Computed values

Formula & Symmetry & System & Functional & Result & experimental value \\
\hline
CuAgCo2 & P1 & - & PBEsol & a-axis length 2.584 Å; length of lattice vector b 4.389 Å; unit cell dimension c 4.616 Å; density 9.742 g/cm^3; ⟨d_NN⟩ 2.463 Å; average distance between Co and its 12 nearest neighbours 2.582 Å & - \\
ZnCuYP2 & P3m1 & Hf atom occupying an Y lattice site, on 1 of 6 sublattice sites & PBEsol & a-axis length 3.905 Å; unit cell dimension c 6.402 Å; average bond length at the dopant site (12 nearest neighbors) 2.978 Å; per-atom volume change ΔV/V_0 -1.585 % & - \\
TiZr2HfSi4 & Pm & Nb atom occupying a Zr lattice site (site 1 of 2), 12.5% Nb doping & PBE & a-axis length 5.225 Å; length of lattice vector b 3.750 Å; unit cell dimension c 6.855 Å; average bond length at the dopant site (7 nearest neighbors) 2.694 Å; per-atom volume change ΔV/V_0 -0.960 % & - \\
Cu5Pt & C2/m & - & PBE & a-axis length 4.529 Å; length of lattice vector b 7.875 Å; unit cell dimension c 4.510 Å; density 11.19 g/cm^3; ⟨d_NN⟩ 2.599 Å; lattice parameter β (conventional cell) 108.9 degrees & - \\
Ni2CoSi6 & P-3m1 & In atom occupying a Si lattice site (next to 4 Ni), 4.17% In doping & PBE & a-axis length 3.842 Å; unit cell dimension c 9.421 Å; average bond length at the dopant site (4 nearest neighbors) 2.489 Å; per-atom volume change ΔV/V_0 2.100 % & - \\
Al3Ga3PAs5 & P3m1 & Si atom occupying an As lattice site (site 5 of 5), on 1 of 20 sublattice sites & LDA & a-axis length 3.954 Å; unit cell dimension c 19.38 Å; average bond length at the dopant site (4 nearest neighbors) 2.368 Å; per-atom volume change ΔV/V_0 -0.127 % & - \\
PbS2 (lead(IV) sulfide) & I4/mcm & Br atom occupying a S lattice site, on 1 of 16 sublattice sites & PBEsol & a-axis length 6.133 Å; unit cell dimension c 7.444 Å; average distance from the dopant atom to the nearest neighboring atom 2.786 Å; per-atom volume change ΔV/V_0 1.998 % & - \\
Li5Mg & P-62m & - & PBEsol & a-axis length 5.283 Å; unit cell dimension c 5.015 Å; density 0.808 g/cm^3; ⟨d_NN⟩ 3.048 Å; shortest interatomic contact 3.046 Å & - \\
ordered W0.5Mo0.5Si2 & Imma & Mn atom occupying a W lattice site, 16.7% Mn doping & PBEsol & a-axis length 4.504 Å; length of lattice vector b 7.786 Å; unit cell dimension c 9.014 Å; average bond length at the dopant site (10 nearest neighbors) 2.562 Å; per-atom volume change ΔV/V_0 -1.085 % & - \\
InAlN2 & P3m1 & Mg substituting for Al (site 1 of 3), 1 in 9 & PBEsol & a-axis length 3.323 Å; unit cell dimension c 16.34 Å; average bond length at the dopant site (4 nearest neighbors) 2.126 Å; per-atom volume change ΔV/V_0 0.856 % & - \\
Cu2O (cuprous oxide) & Pn-3m & - & PBE & a-axis length 4.294 Å; density 6.002 g/cm^3; ⟨d_NN⟩ 1.859 Å; shortest interatomic contact 1.859 Å & a = 4.25 Å, density = 6 g/cm³ (cubic, 298 K) \\
NiO (nickel oxide) & R-3m & Fe atom occupying a Ni lattice site, on 1 of 14 sublattice sites & PBEsol & a-axis length 2.923 Å; unit cell dimension c 7.142 Å; average bond length at the dopant site (6 nearest neighbors) 2.075 Å; per-atom volume change ΔV/V_0 0.773 % & - \\
ordered Sn0.2Ge0.8Te & Cm & Bi atom occupying a Te lattice site (site 3 of 3), 10% Bi doping & r2SCAN & a-axis length 7.244 Å; length of lattice vector b 21.20 Å; unit cell dimension c 4.520 Å; average bond length at the dopant site (6 nearest neighbors) 3.097 Å; per-atom volume change ΔV/V_0 0.951 % & - \\
Al2ScInO6 & P21/c & - & PBE & a-axis length 8.511 Å; length of lattice vector b 5.136 Å; unit cell dimension c 5.158 Å; density 4.569 g/cm^3; ⟨d_NN⟩ 1.851 Å; lattice parameter β (conventional cell) 93.28 degrees & - \\
Ga3PAs2 & Pmm2 & S atom occupying an As lattice site (site 3 of 3), on 1 of 8 sublattice sites & PBEsol & a-axis length 3.939 Å; length of lattice vector b 11.96 Å; unit cell dimension c 5.573 Å; average bond length at the dopant site (4 nearest neighbors) 2.462 Å; per-atom volume change ΔV/V_0 0.612 % & - \\
ordered Mg0.5Zn0.5O & P3m1 & Cd atom occupying a Mg lattice site (site 1 of 2), on 1 of 8 sublattice sites & PBE & a-axis length 3.318 Å; unit cell dimension c 10.53 Å; average bond length at the dopant site (4 nearest neighbors) 2.188 Å; per-atom volume change ΔV/V_0 2.182 % & - \\
KCsAs2F12 & P-1 & Si atom occupying an As lattice site, 16.7% Si doping & PBEsol & a-axis length 5.062 Å; length of lattice vector b 5.080 Å; unit cell dimension c 10.28 Å; average bond length at the dopant site (6 nearest neighbors) 1.692 Å; per-atom volume change ΔV/V_0 -0.682 % & - \\
ordered Sn0.125Ge0.25Si0.625 & P3m1 & Sb atom occupying a Ge lattice site (next to 1 Ge and 3 Si), on 1 of 8 sublattice sites & r2SCAN & a-axis length 3.996 Å; unit cell dimension c 13.12 Å; average bond length at the dopant site (4 nearest neighbors) 2.602 Å; per-atom volume change ΔV/V_0 1.601 % & - \\
NbWO4 & Cmmm & N atom occupying an O lattice site (next to 1 Nb and 2 W), 25% N doping & PBEsol & a-axis length 6.906 Å; length of lattice vector b 6.897 Å; unit cell dimension c 2.884 Å; average bond length at the dopant site (3 nearest neighbors) 1.986 Å; per-atom volume change ΔV/V_0 1.003 % & - \\
orthorhombic strontium fluoride & - & - & PBEsol & a-axis length 6.259 Å; length of lattice vector b 3.770 Å; unit cell dimension c 7.392 Å; density 4.784 g/cm^3; ⟨d_NN⟩ 2.452 Å; shortest interatomic contact 2.423 Å & SrF2 (fluorite, Fm-3m): density = 4.24 g/cm³ \\
TaMoSe4 & - & As substituting for Se (next to 1 Mo and 2 Ta) in a sheet, 1 in 24 & PBE & a-axis length 3.401 Å; length of lattice vector b 5.896 Å; vertical height h between the lowest and highest atoms 3.548 Å; average bond length at the dopant site (3 nearest neighbors) 2.587 Å; change in the in-plane area per atom -0.312 % & - \\
NiCoSi4 & C2/m & - & PBE & a-axis length 12.62 Å; length of lattice vector b 3.803 Å; unit cell dimension c 6.595 Å; density 4.902 g/cm^3; ⟨d_NN⟩ 2.313 Å; lattice parameter β (conventional cell) 100.1 degrees & - \\
Bi2O2Se (bismuth oxyselenide) & I4/mmm & - & PBE & a-axis length 3.925 Å; unit cell dimension c 12.39 Å; density 9.203 g/cm^3; ⟨d_NN⟩ 2.537 Å; shortest interatomic contact 2.341 Å & a = 3.88, c = 12.16 Å (tetragonal layered) \\
Bi2Te2Se & R-3m & under -1% of biaxial strain in the (0001) plane (on the ordered crystal's own axes) & PBE+D3(BJ) & a-axis length 4.255 Å; unit cell dimension c 29.93 Å & unstrained Bi2Te2Se (R-3m): a = 4.284, c = 29.669 Å (X-ray diffraction) \\